Simulation summary

PdPt (space group I41/amd) by GGA-PBE → volume 15 Å3/atom
AlTlPAs (space group P3m1) by PET-OMat-S+D3(BJ) (machine-learned potential) → volume 25 Å3/atom
ScAlPb4Nb2O12 (space group Amm2) by GGA-PBE → volume 13 Å3/atom
iron tetraboride (space group Pnnm) by PET-OMat-S (machine-learned potential) → volume 7 Å3/atom [lab value: volume 7.28 Å³/atom (diffraction)]